Calculated properties

When cubic WPd₁₂ (Im-3) is calculated with EAM (force field), the B0 is 182 GPa.
When BaYSe2Cl (P4/mmm) is calculated with PET-MAD-S 1.6+D3(BJ) (machine-learned potential), the B0 is 50 GPa.
When tetragonal Mg₃BN₃ (P4/mmm) is calculated with PET-MAD-S 1.6 (machine-learned potential), the B0 is 118 GPa.
When CdGa2SiAs4 (I-42m) is calculated with DFT (r2SCAN), the B0 is 70 GPa.
When monoclinic BaV₃O₈ (C2/m) is calculated with SevenNet-0 (machine-learned potential), the B0 is 43 GPa.
We ran PET-OMat-S (machine-learned potential) on trigonal Ir₂Co₃Ag (P3m1) and found that its B0 is 180 GPa.
We ran DFT (PBEsol) on tetragonal InAlAsSb (P4/mmm) (in the unit cell of InGaAsSb) and found that its B0 is 67 GPa.
When orthorhombic BaInSn₄ (Immm) is calculated with MACE-MPA-0 (machine-learned potential), the B0 is 33 GPa.
We ran PET-OMAD-S (machine-learned potential) on rhombohedral Mg₄ZnS₅ (R3m) and found that its B0 is 59 GPa.
We ran DFT (PBEsol) on trigonal Cu₂SnSTe₂ (P3m1) and found that its B0 is 77 GPa.
We ran PET-OMat-S (machine-learned potential) on Ti2Co3Rh3 (R-3m) and found that its B0 is 199 GPa.
We ran DFT (PBEsol) on Ba2Sc2Sn2O (I4/mmm) and found that its B0 is 43 GPa.
We ran PET-OMat-S (machine-learned potential) on orthorhombic ScNiO₃ (Pnma) and found that its B0 is 166 GPa.
When monoclinic MnCo₂Se₄ (C2/m) is calculated with SevenNet-l3i5 (machine-learned potential), the B0 is 68 GPa.
We ran PET-OMat-S (machine-learned potential) on Na3CaYS4 (P-43m) and found that its B0 is 38 GPa.
When cubic NiAl₂ (Fm-3m) (in the unit cell of PdAl₂) is calculated with DFT-LDA, the B0 is 66 GPa.
We ran SevenNet-l3i5 (machine-learned potential) on Li2CaMgI6 (R3) and found that its B0 is 21 GPa.
Measurements on Np (Pnma) find a bulk modulus of 119 GPa (polycrystal, 298 K, From ultrasonic speeds). When α-Np is calculated with DFT (r2SCAN), the B0 is 159 GPa.
When tetragonal CuFeBi (P4/nmm) is calculated with DFT (PBEsol), the B0 is 90 GPa.
We ran MACE-MPA-0 (machine-learned potential) on hexagonal CsSrSb (P6₃/mmc) and found that its B0 is 25 GPa.
When orthorhombic Y₂Sc₂BiSe₃ (Cmmm) is calculated with hybrid DFT (HSE06), the B0 is 78 GPa.
When monoclinic Sc₆Sb₄SeS (C2) is calculated with PET-MAD-S 1.6 (machine-learned potential), the B0 is 70 GPa.
When NbPt2Ni (I4/mmm) is calculated with HISS, the B0 is 284 GPa.
Experiment gives PbWO4 (I41/a) a bulk modulus of 67 GPa. We ran DFT (r2SCAN) on tetragonal PbWO₄ (I4₁/amd) and found that its B0 is 72 GPa.